At the r2SCAN meta-GGA level, Ti3InN in Pm-3m shows a V/N of 14.7 Å3/atom.

According to r2SCAN meta-GGA, monoclinic MoTa₇ in C2/m has a V/N of 17.8 Å3/atom.

According to r2SCAN meta-GGA, zircon-type lutetium vanadate (+3% isotropic strain within the (001) plane) has a V/N of 13.4 Å3/atom. Experimentally, unstrained LuVO4 (I41/amd) has a volume of 12.80 Å³/atom (298 K, diffraction).

At the MACE-MPA-0 (machine-learned potential) level, hexagonal Rh₂B₃ in P6₃/mmc (remark: doubtful: it relaxed to a cell whose proportions differ from the given one's by over 8%) shows a V/N of 9.7 Å3/atom.

At the r2SCAN meta-GGA level, Ti5In in Cmmm (+0.75% uniaxial strain along [010]) shows a V/N of 17.9 Å3/atom.

According to DFT (PBEsol), orthorhombic Al₃CuPtNi in Pmm2 (under 2.5 GPa) has a V/N of 15.5 Å3/atom.

At the PET-MAD-S 1.6 (machine-learned potential) level, Cs3Au2Cl3IBr in I-4m2 shows a V/N of 39.2 Å3/atom.

At the r2SCAN meta-GGA level, SiSn in Cm shows a V/N of 29.4 Å3/atom.

According to DFT (PBEsol), tetragonal Co₇W in I4/mmm has a V/N of 10.8 Å3/atom.

At the MS-B86bl level, tetragonal PtRhFe in I4mm (remark: not the ground state) shows a V/N of 13.6 Å3/atom.

According to SevenNet-0+D3(BJ) (machine-learned potential), monoclinic C₃Cl₃N₃ in C2/c (under 8 GPa) has a V/N of 12.8 Å3/atom. In experiments on C3Cl3N3 (Pmmn) at ambient pressure, the volume is 21.63 Å³/atom (diffraction).

At the DFT (PBEsol) level, tetragonal Cu₂NiTaTi in P4/nmm (-2.4% isotropic strain within the (110) plane) shows a V/N of 13.0 Å3/atom.

According to DFT (PBEsol), orthorhombic Ga₅N₂PAs₂ in Imm2 has a V/N of 17.0 Å3/atom.

According to DFT (PBEsol), tetragonal UAsTe in P4/nmm (+1.5% isotropic strain within the (001) plane) has a V/N of 24.1 Å3/atom. As measured, unstrained UAsTe (P4/nmm) has a volume of 25.36 Å³/atom (diffraction).

According to DFT (PBEsol), tetragonal SnHfSi₂O₈ in I4̄m2 has a V/N of 10.7 Å3/atom.

At the DFT (PBEsol) level, Al2VCr2N5 in R3m (remark: doubtful) shows a V/N of 8.5 Å3/atom.

At the HSE06 hybrid DFT level, SrPtCuGa2 in P4/nmm shows a V/N of 19.6 Å3/atom.

According to r2SCAN+rVV10, Ga2AlN2P in P63mc (-4.5% uniaxial strain along [1-100]) has a V/N of 13.6 Å3/atom.

According to r2SCAN meta-GGA, monoclinic Ga₂In₂S₅Se in C2 has a V/N of 20.8 Å3/atom.

According to r2SCAN meta-GGA, rhombohedral Ga₇N₂As₃Sb₂ in R3m (under 2 GPa) has a V/N of 20.5 Å3/atom.

At the DFT (PBEsol) level, Ta2Ir in I4/mmm (-1% uniaxial strain along [001]) shows a V/N of 16.5 Å3/atom.

At the HISS level, trigonal Pb₇Nb₁₀ in P3̄1m (-0.8% isotropic strain within the (0001) plane) shows a V/N of 20.4 Å3/atom.

At the DFT (PBEsol) level, orthorhombic Cr₂BaO₄ in Imma (remark: not the ground state) shows a V/N of 13.0 Å3/atom. Experiment gives Cr2BaO4 (Pmmn) a volume of 13.37 Å³/atom (diffraction).

At the DFT (PBEsol) level, CaScAl4 in Pmma shows a V/N of 19.2 Å3/atom.

At the r2SCAN+D3(BJ) level, triclinic C₄H₅F₃O₃ in P1̄ (under 6 GPa) shows a V/N of 7.7 Å3/atom.

At the r2SCAN+rVV10 level, orthorhombic Zn₄S₃Se in Amm2 shows a V/N of 19.1 Å3/atom.

At the rVV10 level, tetragonal germanium(IV) selenide in I4̄2d (+0.8% isotropic strain within the (001) plane) (remark: doubtful: it relaxed to a cell whose proportions differ from the given one's by over 8%) shows a V/N of 27.9 Å3/atom.

At the MACE-MPA-0 (machine-learned potential) level, monoclinic Cu₆Pd₂Cr in C2/m shows a V/N of 13.2 Å3/atom.

At the r2SCAN meta-GGA level, orthorhombic Co₂FeB in Pnma (-1.2% isotropic strain within the (010) plane) shows a V/N of 9.4 Å3/atom.

According to r2SCAN meta-GGA, tetragonal CoRuZrGe in P4₂/mmc has a V/N of 14.7 Å3/atom.

According to SevenNet-0 (machine-learned potential), cubic AlAgNiTi in F4̄3m has a V/N of 15.2 Å3/atom.

At the PET-OMat-S (machine-learned potential) level, orthorhombic Sc₄La₄Ge₄CN in Cmmm shows a V/N of 22.8 Å3/atom.